Compound & Symmetry & System & lab value & Method & Result \\
\hline
B1 MgS & - & - & - & the study of doping limits (r2SCAN, against HSE06's band edges) & p-type dopability limit above the valence band edge 0.02 eV; E_CBM − E_pin for n-type doping 0.10 eV \\
CoFe7 & Im-3m & (110)-oriented surface & - & r2SCAN meta-GGA & ΔE_H* (r2SCAN) -0.78 eV; ΔE_S* (r2SCAN) -2.67 eV; r2SCAN-calculated ΔΔE_ads(H − S) 1.89 eV \\
Zr3Ga2 & P4/mbm & - & - & r2SCAN meta-GGA & calculated density 6.86 g/cm3; E_hull (compound itself excluded from the hull) -10 meV atom⁻¹; cohesive energy per atom 5.16 eV/atom; total density of states (TDOS) at EF 0.66 per eV per atom \\
TiYP & P4/nmm & (001)-oriented surface & - & r2SCAN+rVV10 & γ_surf 1.17 J/m2 \\
ZnHgMg2S4 & I-42m & - & - & r2SCAN+rVV10 & calculated density 4.12 g/cm3; E_hull (compound itself excluded from the hull) 46 meV atom⁻¹; cohesive energy per atom 3.40 eV/atom \\
PbSO3 & Pnma & - & - & DD-RSH-CAM with spin-orbit coupling & calculated electronic band gap 5.45 eV \\
Ru2YGe2 & I4/mmm & - & volume 17.56 Å³/atom (diffraction) & r2SCAN meta-GGA & average volume per atom 17.6 Å3/atom \\
SnInAg2Y2 & P3m1 & neutral tin monovacancy & - & r2SCAN+rVV10 & change in total supercell magnetisation on introducing a vacancy 0.00 Bohr magnetons \\
Sn5Zn2Hg3Cu10S20 & C2 & carbon at an interstitial site & - & the study of a defect (r2SCAN, against HSE06's band edges) & E_form (mid-gap Fermi level, growth conditions favoring the defect) 3.62 eV; interstitial E_f at EF = Eg/2 (elemental chemical potential) 3.62 eV \\
GaMg2PN4 & Pc & - & - & HSE06 hybrid DFT & calculated smallest direct gap 5.18 eV; calculated band gap in the presence of spin-orbit coupling 4.83 eV \\
pyrochlore Lu2V2O7 & Fd-3m & - & ordered moment 0.97 μB (powder, for V, 5 K, SQUID saturation moment per V), net moment 0.176 μB/atom (at 5 K, by magnetisation measurements, on a polycrystal) & r2SCANh & site magnetic moment (max.) 0.83 Bohr magnetons; net magnetization 0.19 T; energy gain of the FM state over the most stable alternative spin configuration 7 meV per magnetic atom \\
Ti3Pb4TeO13 & R3m & neutral oxygen monovacancy, O-rich chemical potentials & - & r2SCAN+U & defect formation enthalpy ΔHf 2.81 eV \\
TiTe3 & P21/m & - & - & rev-vdW-DF2 & average volume per atom 26.9 Å3/atom \\
BaBF10P & P-62m & - & - & r2SCAN meta-GGA & calculated density 3.18 g/cm3; E_hull (compound itself excluded from the hull) -13 meV atom⁻¹; cohesive energy per atom 4.87 eV/atom \\
CaGeI4 & C2/m & - & - & r2SCAN+rVV10 & heat of formation -1.07 eV/atom \\
Ru5Zr4Y & P4/mmm & - & - & r2SCAN meta-GGA & average volume per atom 17.8 Å3/atom \\